First-principles data

| Formula | Symmetry | System | Method | Remark | Result | experiment |
|---|---|---|---|---|---|---|
| Li$_{2}$AgSn(110) surface | Fm-3m, no. 225 | film thickness 6.7 Å | revPBE | - | work function 3.75 eV | - |
| NaLiNb$_{2}$O$_{6}$ | R3, no. 146 | neutral Na on the Nb site (NaNb) (site 2 of 2), calculated in a cell of 40 atoms | PBE | - | net spin moment of the cell 4 μB; largest spin moment on one atom 0.781 μB | - |
| TaNO(001) surface | C2/m, no. 12 | film thickness 19.2 Å | rev-vdW-DF2 | doubtful: it includes the strain energy of another functional's geometry | surface energy 1.41 J/m2 | - |
| In$_{4}$Al$_{2}$P$_{3}$As$_{3}$ | Cm, no. 8 | - | r²SCAN | - | mean distance from Al to its 4 nearest neighbours 2.460 Å | - |
| wurtzite cadmium(II) sulfide(10-10) surface | P6$_{3}$mc, no. 186 | film thickness 3.6 Å | LDA | - | electron affinity 4.16 eV | CdS (P63mc): electron affinity = 4.5 eV (approximate value) |
| SnSSe | P3m1, no. 156 | - | r²SCAN+D3(BJ) | - | mean electron mass 0.33 m_e | - |
| TiNiSi2 | Pmmn | (001) surface, 4.8 Å film | PW91 | - | work function 3.93 eV | - |
| ReMo2O9 | P-3m1 | - | TPSS | - | density of states within about 0.4 eV of the Fermi level 0.135 states/eV per atom | - |
| zirconium disilicide(001) surface | Cmcm, no. 63 | film thickness 9.1 Å | PBEsol | - | surface energy 1.75 J/m2 | - |
| NbVCO(11-20) surface | R3m, no. 160 | film thickness 9.1 Å | PBEsol | - | surface energy 2.60 J/m2 | - |
| PrH3O3 | P63/m | (0001) surface, 3.7 Å film | r²SCAN | doubtful: it includes the strain energy of another functional's geometry | surface energy 0.53 J/m2 | - |
| In$_{2}$Ga$_{2}$Te$_{3}$Se | Fmm2, no. 42 | - | RPBE | - | calculated band gap 0.00 eV | - |
| TiAlAs | Fdd2, no. 43 | - | PW91 | doubtful: it includes the strain energy of another functional's geometry | energy of formation -0.55 eV/atom | - |
| PtAu | R-3m | (10-10) surface, 4.9 Å film | PBE | - | surface energy 1.18 J/m2 | - |
| CsRbZn$_{2}$Br$_{6}$ | P-6m2, no. 187 | - | PBE | - | volume 33.1 Å³/atom | - |
| Ta$_{2}$AsP(100) surface | Imm2, no. 44 | film thickness 6.7 Å | PBEsol | - | density of states within about 0.2 eV of the Fermi level 0.475 states/eV per atom | - |
| Ga$_{2}$NAs | P3m1, no. 156 | - | PBE | - | volume 17.4 Å³/atom | - |
| Ta$_{2}$W$_{3}$CN$_{4}$ | P-6m2, no. 187 | O replacing N (ON) (next to 6 W), 25% O doping | PBE | - | density of states within about 0.4 eV of the Fermi level 0.336 states/eV per atom | - |
| InGaAs$_{2}$ | Cm, no. 8 | - | PET-OMat-S (machine-learned potential) | - | volume 26.6 Å³/atom | - |
| beta-NaFeO2-type zinc germanium dinitride | - | - | LDA | - | lattice constant a 5.402 Å; lattice constant b 6.340 Å; lattice constant c 5.143 Å; density 6.260 g/cm³; mean distance to the nearest neighbour 1.888 Å; shortest distance between two atoms 1.853 Å | a = 6.44, b = 5.467, c = 5.191 Å (ordered orthorhombic, wurtzite-derived, Pna21 setting, x-ray diffraction, on the paper's own axes) |
| CsRbMnHgF$_{6}$ | F-43m, no. 216 | - | PBEsol+U | - | net moment 0.50 μB/atom | - |
| ZrVSe$_{4}$(010) surface | Pc, no. 7 | film thickness 6.3 Å | r²SCAN | - | net moment 0.17 μB/atom | - |
| Mg$_{2}$Cd$_{2}$CaZnO$_{6}$ | Cm, no. 8 | - | SevenNet-0 (machine-learned potential) | - | volume 14.7 Å³/atom | - |
| InAl$_{2}$Sb$_{3}$ | P3m1, no. 156 | neutral In on the Al site (InAl) (site 2 of 2), calculated in a cell of 24 atoms | PBE | - | mean outward shift of the defect site's first shell of neighbours 0.114 Å; largest shift of a host atom 0.143 Å | - |